First-principles data

HfTiMoPd (P4mm, #99); r²SCAN; a-axis lattice constant 3.249 Å; c-axis lattice parameter 6.386 Å; ρ 10.56 g cm⁻³; ⟨d$_{NN}$⟩ 2.766 Å
Pt$_{7}$Ni$_{3}$ (C2/m, #12), nonmagnetic calculation; r²SCAN; a-axis lattice constant 13.79 Å; cell parameter along the b axis 3.838 Å; c-axis lattice parameter 5.407 Å; ρ 18.32 g cm⁻³; ⟨d$_{NN}$⟩ 2.641 Å
Pb$_{6}$SSe$_{4}$Te (Cm, #8), under 4.5 GPa pressure; r²SCAN; a-axis lattice constant 22.24 Å; cell parameter along the b axis 4.282 Å; c-axis lattice parameter 7.395 Å; ρ 8.599 g cm⁻³; ⟨d$_{NN}$⟩ 2.997 Å; avg. NN distance at the Pb site (6 neighbors) 3.027 Å
trigonal Se (P3$_{1}$21, #152); r2SCAN+D3(BJ) (remark: doubtful); a-axis lattice constant 4.318 Å; vs lab value: a = 4.368, c = 4.958 Å (trigonal chain structure, x-ray diffraction)